Simulation summary

[r2SCAN] LaGeAl [P63/mmc]: cell volume per atom = 23.7 Å³ per atom; vs measured: LaGeAl (I41md): volume 23.23 Å³/atom (diffraction)
[HSE06+BSE] SbTaO4 [No. 30]: E_b^exc of the direct-exciton ground state = 0.450 eV, lowest bright exciton energy = 3.624 eV, index of refraction at 589 nm (excitons included) = 2.673; vs measured: SbTaO4 (stibiotantalite, Pna21): refractive index 2.374 (at 589 nm, least principal value, natural mineral)
[PBEsol] Ag2HgGeTe4 [No. 121], under biaxial strain of +1% in the (100) plane: energy relative to the unstrained structure = 0.818 meV per atom, ⟨σ_∥⟩ (tension positive) = 0.417 GPa
[PBEsol+U] cadmium sulfide (CdS) [No. 160] (remark: doubtful): average high-frequency dielectric constant = 6.382, polarization-averaged long-wavelength refractive index = 2.526; vs measured: CdS (P63mc): refractive index 2.6 (at 530 nm); CdS (wurtzite, P63mc): electronic permittivity 5.31